DFT-PBEsol gives the Mo-Mn-Pd compound MoMn3Pd12 [P4/mmm] (at p = 3 GPa) a cell length a of 3.846 Å, a cell parameter along the c axis of 15.38 Å, a calculated density of 11.23 g/cm^3, an average nearest-neighbor distance of 2.697 Å, a minimum distance from Mo to its nearest neighbors of 2.701 Å and a first-shell Mo bond distance (max.) of 2.719 Å.
MACE-MPA-0 (machine-learned potential) gives Ge2MgS2Te [P-3m1] a volume of 22.1 A^3/atom.
BEEF-vdW gives LaMn2In2B (lanthanum manganese indium boride) [P4/mmm] a magnetic moment per atom of 0.74 μ_B/atom.
DFT-HSE06 gives Ba4Hf3TiO12 [Amm2] a calculated minimum direct band gap of 4.626 eV.
DFT-PBEsol gives La2AlInO6 [R-3] a formation enthalpy of -2.99 eV/atom.
DFT-r2SCAN gives Mn2Sc2CSi2 [C2/m] (ferromagnetic order) a magnetic moment per atom of 0.41 μ_B/atom.
PET-MAD-S 1.6 (machine-learned potential) gives the Mo-Ru-Al compound MoRu4Al3 [Cmmm] (Cmmm ordering, 33% unlike pairs) a volume of 13.7 A^3/atom.
r²SCAN+rVV10 predicts that the Co-In-Al compound CoInAl2 [Cmcm] has a volume of 15.8 A^3/atom.
PET-OMAD-S (machine-learned potential) gives Zn3Pb3Se4Te2 [P3m1] a volume of 31.4 A^3/atom.
r²SCAN0 predicts that carbon diselenide [P42/mnm] (at p = 4 GPa) has a calculated bandgap energy of 2.84 eV.
DFT (LDA) predicts that L10 PtFe [P4/mmm] (remark: not the ground state) has a magnetic moment per atom of 0.00 μ_B/atom. Measurements on it find a net moment of 1.7 μB/atom.
DFT-PBEsol gives the Dy-Cu-Pb compound DyCuPb [P63mc] a volume of 22.0 A^3/atom.